DFT results

At the DFT-PBEsol level, orthorhombic Pd6CoAl2 [Fmmm] ((001)-plane biaxial strain: -2%) shows a volume per atom of 13.6 Å3/atom. At the DFT-HSE06 level, MoNi5 [P-62m] shows an electronic density of states near the Fermi level (within about 0.2 eV) of 0.507 states/eV per atom. According to HSE06+D3, triclinic C16H24Cl2N2O4 [P-1] ((001)-plane biaxial strain: -1%) has a unit-cell edge length a of 5.151 Å, a unit cell dimension b of 8.644 Å, a c-axis lattice parameter of 10.38 Å, a theoretical density of 1.521 g/cm³, an average nearest-neighbor distance of 1.149 Å and a minimum distance from O to its nearest neighbors of 1.239 Å. In the lab, C16H24Cl2N2O4 (P-1) shows a = 5.124, b = 8.706, c = 10.451 Å (on the paper's own axes). At the DFT-r2SCAN level, FeAu4PdSb [P4/mmm] (remark: not the ground state) shows a net magnetic moment μ of 0.00 Bohr magnetons per atom.